DFT results

With optB88-vdW, we obtain for perovskite KCuF$_3$ [I4/mcm, tetragonal] (remark: without LO-TO splitting) a highest zone-center phonon frequency of 465 cm-1. With vdW-DF2, we obtain for rock salt CaSe [Fm$\bar{3}$m, cubic] (remark: without LO-TO splitting) a highest zone-center phonon frequency of 162 cm-1. Measurements on it find a highest zone-centre phonon of 168 cm⁻¹ (single crystal, infrared reflection). Calculations on fluorite-type SrCl2 [Fm-3m] with PBEsol (remark: without LO-TO splitting) yield a highest zone-center phonon frequency of 180 cm-1. With LAK, we obtain for chalcostibite CuSbS$_2$ (remark: without LO-TO splitting) a highest zone-center phonon frequency of 342 cm-1. Experiment gives CuSbS2 (orthorhombic chalcostibite, Pnma) a highest zone-centre phonon of 332 cm⁻¹ (film, Raman spectroscopy). With BLYP, we obtain for rock salt CaS (remark: without LO-TO splitting) a highest zone-center phonon frequency of 199 cm-1. Experiment gives it a highest zone-centre phonon of 232 cm⁻¹ (infrared spectroscopy). With PBE+D3, we obtain for SrFe2As2 [I4/mmm] (remark: without LO-TO splitting) a highest zone-center phonon frequency of 299 cm-1. Experimentally, it has a highest zone-centre phonon of 264 cm⁻¹ (tetragonal ThCr2Si2 type, 300 K, polarized Raman scattering). Calculations on huanzalaite (MgWO$_4$) with PBEsol, harmonic, on the crystal relaxed again in that (remark: without LO-TO splitting) yield a highest zone-center phonon frequency of 902 cm-1. When it is measured, the highest zone-centre phonon is 916.8 cm⁻¹ (wolframite, highest Raman-active mode (Ag); infrared modes not listed, Raman spectroscopy). Calculations on Bi1 I1 Te1 [P3m1, trigonal] with PET-MAD, harmonic, on a structure that the potential relaxed and DFT didn't (remark: without LO-TO splitting) yield a highest zone-center phonon frequency of 150 cm-1. In experiments on Bi1 I1 Te1 (P3m1), the highest zone-centre phonon is 150 cm⁻¹ (trigonal layered ambient-pressure phase, single crystal, polarised Raman spectroscopy). Calculations on ilmenite NiTiO$_3$ [R$\bar{3}$, rhombohedral] with PBE+D3 (remark: D3 may have made this false; without LO-TO splitting) yield a highest zone-center phonon frequency of 658 cm-1. Experiment gives NiTiO3 (R-3) a highest zone-centre phonon of 705 cm⁻¹ (powder, Raman spectroscopy). Calculations on URu2Si2 [I4/mmm] with RPBE (remark: without LO-TO splitting) yield a highest zone-center phonon frequency of 426 cm-1. As measured, it has a highest zone-centre phonon of 434 cm⁻¹ (body-centred tetragonal, single crystal, 300 K, Raman scattering). With LDA, we obtain for ε-FeSi [P213] (remark: without LO-TO splitting) a highest zone-center phonon frequency of 485 cm-1. Measurements on it find a highest zone-centre phonon of 436 cm⁻¹ (cubic B20, Raman scattering). Calculations on stannite-type Cu$_2$ZnSnSe$_4$ with vdW-DF2 (remark: without LO-TO splitting) yield a highest zone-center phonon frequency of 191 cm-1. Experiment gives Cu2ZnSnSe4 (I-4) a highest zone-centre phonon of 236 cm⁻¹ (powder, Raman). With RPBE, we obtain for cubic GaSb (remark: without LO-TO splitting) a highest zone-center phonon frequency of 203 cm-1. In experiments on it, the highest zone-centre phonon is 225.6 cm⁻¹ (zinc blende, Raman scattering). With LAK, we obtain for B1 AgF (remark: without LO-TO splitting) a highest zone-center phonon frequency of 184 cm-1. In the lab, it shows a zone-centre TO phonon of 170 cm⁻¹ (NaCl structure). With r2SCAN, we obtain for Er1 O4 P1 [I4$_1$/amd, tetragonal] (remark: without LO-TO splitting) a highest zone-center phonon frequency of 1065 cm-1. Experimentally, Er1 O4 P1 (I41/amd) has a highest zone-centre phonon of 1058 cm⁻¹ (295 K, micro-Raman). Calculations on cubic perovskite RbCoF$_3$ with optB86b-vdW (remark: without LO-TO splitting) yield a highest zone-center phonon frequency of 369 cm-1. In the lab, it shows a highest zone-centre phonon of 372.6 cm⁻¹ (infrared reflectivity fit). Calculations on Cl4 O1 W1 [I4, tetragonal] with revPBE+D3 (remark: D3 may have made this false; without LO-TO splitting) yield a highest zone-center phonon frequency of 801 cm-1. Calculations on zinc blende GaN with PBE (remark: without LO-TO splitting) yield a highest zone-center phonon frequency of 517 cm-1. Measurements on it find a highest zone-centre phonon of 552 cm⁻¹. Calculations on EuPd2Si2 [I4/mmm] with RPBE (remark: without LO-TO splitting) yield a highest zone-center phonon frequency of 336 cm-1. In the lab, it shows a highest zone-centre phonon of 339 cm⁻¹ (tetragonal ThCr2Si2-type, single crystal, 300 K, Raman scattering). With PBE0, we obtain for rock salt PbSe (remark: without LO-TO splitting) a highest zone-center phonon frequency of 22 cm-1. As measured, it has a zone-centre TO phonon of 44 cm⁻¹ (300 K). Calculations on InTe [Fm-3m] with LDA (remark: without LO-TO splitting) yield a highest zone-center phonon frequency of 93 cm-1. Calculations on scheelite-type BaMoO$_4$ [I4$_1$/a, tetragonal] with optB86b-vdW (remark: without LO-TO splitting) yield a highest zone-center phonon frequency of 879 cm-1. In the lab, it shows a highest zone-centre phonon of 892 cm⁻¹ (spontaneous Raman). With HSEsol, we obtain for orthorhombic PdSe$_2$ (remark: without LO-TO splitting) a highest zone-center phonon frequency of 288 cm-1. Experiment gives it a highest zone-centre phonon of 271.5 cm⁻¹ (orthorhombic puckered pentagonal layered, 300 K, Raman). With SCAN, we obtain for zinc blende ZnSe (remark: without LO-TO splitting) a highest zone-center phonon frequency of 207 cm-1. Experimentally, it has a highest zone-centre phonon of 207 cm⁻¹ (zincblende, Raman scattering).